Calculated properties

HfSi2O6 (space group #21), sheared by +3.6% between the [100] and [001] axes
functional: DFT (PBEsol)
calculated band gap: 4.94 eV

Sb2Se2Te, nanosheet, biaxially strained in plane by +0.8%
functional: HSE06@PBE
calculated band gap: 1.06 eV

TaNb2AsO10 (space group Pm), -3% uniaxial strain along [010], other dimensions held
functional: SCAN
mean electron mass: 0.77 m_e

beta-cristobalite silica (space group #122), under 7.5 GPa
functional: PET-OMat-S (machine-learned potential)
volume: 12.3 Å³/atom
experimental value: SiO2 (P3221) at ambient pressure: volume = 12.55 Å³/atom (diffraction)

ordered Na0.5Li0.5S (space group #194)
functional: WC
lowest optical phonon at the zone centre (negative if imaginary): -25.82 cm⁻¹

Si3C (space group P-4m2)
functional: GFN1-xTB (tight binding)
remark: without LO-TO splitting
top optical phonon: 525 cm-1

beta-Li2SO4 (space group P21/c), -2% uniaxial strain along [010]
functional: RPBE
volume: 13.0 Å³/atom
experimental value: unstrained Li2SO4 (P21/c): volume = 11.70 Å³/atom (diffraction)

Sr2FeNbO6 (strontium iron niobate) (space group #123), (110) plane strained biaxially by +3%
functional: r2SCAN meta-GGA
net moment: 0.47 μB/atom

PbSiCSn (space group #8), under 1 GPa
functional: DFT (PBEsol)
remark: doubtful: the cells may differ in a second way, such as a distortion that only some of them made, so their differences needn't come from the stated change
lattice constant a: 26.68 Å
lattice constant c: 5.720 Å
density: 7.581 g/cm³
change in volume: -3.150 %

ordered NiGe0.25Si0.75 (space group #6)
functional: SevenNet-0 (machine-learned potential)
volume: 12.6 Å³/atom

BaCdOS (space group #63)
functional: r2SCAN meta-GGA
volume: 21.8 Å³/atom

GeSiO4 (space group Cmmm), +1.6% uniaxial strain along [100], other dimensions held
functional: revPBE+D3(BJ)
calculated smallest direct gap: 2.942 eV